First-principles data

DFT-PBE gives rock salt MgS a volume of 17.9 Å³/atom. In the lab, it shows a volume of 17.61 Å³/atom (diffraction).
DFT-PBE gives w-InN a volume of 16.5 Å³/atom. In experiments on it, the volume is 15.39 Å³/atom (diffraction).
DFT-PBE gives NaCl-type ScSb a volume of 25.5 Å³/atom. Measurements on it find a volume of 25.14 Å³/atom (diffraction).
DFT-PBE predicts that SrZn5 in P6/mmm has a volume of 17.8 Å³/atom. Experimentally, SrZn5 (Pnma) has a volume of 19.59 Å³/atom (diffraction).
PBEsol+D3(BJ) gives rock-salt NaBr in Fm-3m a volume of 24.4 Å³/atom. Experiment gives it a volume of 26.65 Å³/atom (305 K, diffraction).
PET-OMAD-S (machine-learned potential) predicts that tetragonal ordered Al0.75Ga0.25N in P-4m2 has a volume of 10.7 Å³/atom.
DFT-PBEsol gives orthorhombic BaSn in Cmcm a volume of 38.1 Å³/atom. As measured, BaSn (Cmcm) has a volume of 38.53 Å³/atom (diffraction).
DFT-PBEsol predicts that rock salt TiC in Fm-3m has a volume of 9.9 Å³/atom. Measurements on it find a volume of 10.13 Å³/atom (diffraction).